| Crystal | Space group | Functional | Volume per atom [Å3/atom] | experiment |
|---|---|---|---|---|
| SrCaMn₂O₆ | Pmn2₁ | r2SCAN | 10.6 | - |
| Li₂Ca₅Ag | I4/mcm | PBE | 32.4 | - |
| K₂Cd₃Bi₄ | Cmce | r2SCAN | 31.4 | - |
| La₃Lu₅O₁₂ | Pm | r2SCAN | 14.2 | - |
| Na₅AlO₄ | C2/c | PBE | 13.8 | Na5AlO4 (Pbca): volume = 13.29 Å³/atom (diffraction) |
| CeAuGa | Imm2 | r2SCAN | 22.5 | - |
| GdHg2Tl | Fm-3m | r2SCAN | 25.0 | - |
| Cs₂CuTaS₄ | C2 | r2SCAN+rVV10 | 30.0 | - |